Within LAK, β′-RuTa (at 12 GPa) is found to have a DOS within ~0.2 eV of E_F of 0.862 states/eV per atom and a ⟨v_F⟩ of 5.228 10⁵ m/s. Within HSE06, Sn3AgAu4Ca2 (space group P-4m2) is found to have a ΔH_f of -0.4 eV atom⁻¹. Ba4NiP (space group P2/m) (on the lattice of Ba4PtP) was studied in r²SCAN, where its calculated band gap E_g equals 0.0 eV. When unstrained CdSe (wurtzite, P63mc) is measured, the band gap is 1.73 eV. Within PBE0, CdSe (cadmium selenide) (space group P42/mnm) ((100)-plane biaxial strain: +1.5%) is found to have a calculated direct band gap of 2.048 eV. Fe2Pt5Ni2Si (space group P4/mmm) was studied in PET-OMat-S (machine-learned potential), where its wavenumber of the lowest-lying optical phonon at the Brillouin zone centre (negative if imaginary) equals 29.61 cm-1. Rh5Co (space group P4/mmm) was studied in r²SCAN (remark: doubtful), where its DOS within ~0.4 eV of E_F equals 1.232 states/eV per atom and its largest single-site spin moment (m_max) equals 2.109 μB. Within r2SCAN+rVV10, C6H2Cl2N2O (space group P212121) (using the C6H2Br2N2O cell parameters) is found to have a m_e* of 4.64 m₀. NiPdBa2Sb2 (space group P-6m2) was studied in WC (remark: doubtful: it includes the strain energy of another functional's geometry), where its ΔH_f equals -0.7 eV atom⁻¹. SnAlAg4Sb2 (space group P-4m2) was studied in r²SCAN, where its ΔH_f equals 0.2 eV atom⁻¹. FeMn2Ba3O9 (space group P3m1) ((0001)-plane biaxial strain: -1.5%) was studied in PBEsol, where its magnetic moment per atom equals 0.3 μ_B/atom. When unstrained CoSn2 (I4/mcm) is measured, the volume is 18.42 Å³/atom (diffraction). Within PBEsol, CoSn2 (cobalt distannide) (space group I4/mcm) (-2.25% uniaxial strain parallel to [001]) is found to have an average volume per atom of 17 Å³ per atom. Pt4YCa3 (space group I4/mmm) was studied in PBEsol, where its DOS within ~0.2 eV of E_F equals 0.312 states/eV per atom, its Voigt–Reuss–Hill shear modulus equals 38.20 GPa, its aggregate Young's modulus Y (VRH) equals 99.97 GPa, its C11 equals 142.2 GPa, its C12 equals 57.63 GPa and its C13 equals 64.22 GPa. Rh2ScYTe2 (space group P-4m2) was studied in r²SCAN, where its cell length a equals 4.524 angstrom, its cell parameter along the c axis equals 6.400 angstrom, its density ρ equals 7.542 g/cm^3 and its mean NN distance equals 2.756 angstrom. ScRbTe2 (space group P63/mmc) was studied in rev-vdW-DF2, where its directionally averaged hole effective mass (harmonic mean) equals 0.332 m₀. Fe4Co3 (space group I4/mmm) was studied in SevenNet-0 (machine-learned potential) (remark: without LO-TO splitting), where its highest phonon wavenumber at q = 0 (without LO–TO splitting) equals 207 cm-1. Within MACE-MPA-0 (machine-learned potential), Sn2InNi3 (space group P6/mmm) (remark: without LO-TO splitting) is found to have a highest phonon wavenumber at q = 0 (without LO–TO splitting) of 228 cm-1.